Computed values

Br3 Mn1 (P-1, triclinic) | r²SCAN+rVV10 | largest atom-resolved magnetic moment 3.73 μB | magnetization 0.00 T | energy of the lowest non-ferromagnetic order relative to the ferromagnetic state -25 meV per magnetic atom
Cr1 F4 Li1 (C2, monoclinic) | r²SCAN+U | ρ_calc 3.55 g/cm³
Cl1 F3 Mn2 (Imm2, orthorhombic) | r²SCAN+U | largest atom-resolved magnetic moment 4.11 μB | magnetization 0.00 T | energy of the lowest non-ferromagnetic order relative to the ferromagnetic state -15 meV per magnetic atom
Fe2 Li7 O9 (P1, triclinic) | r²SCAN+U | atomic volume 8.2 Å^3/atom
Hf1 Li1 Pd1 Tl1 (F-43m, cubic) | r²SCAN+rVV10 | ρ_calc 12.10 g/cm³ | E_compound − E_competing phases 78 meV per atom | crystal binding energy relative to isolated atoms 4.16 eV per atom
Ca1 Cu1 Ge1 (P63/mmc, hexagonal), ISPIN = 1 | DFT-r2SCAN | atomic volume 20.6 Å^3/atom; vs observed: Ca1 Cu1 Ge1 (Pna21): volume = 19.46 Å³/atom (diffraction)
Au2 Cs1 K1 S4 (P4/mbm, tetragonal) | DFT-r2SCAN | total magnetic moment per atom 0.00 μ_B/atom
KPt3B2 (P6/mmm) | DFT-r2SCAN | total magnetic moment per atom 0.00 μ_B/atom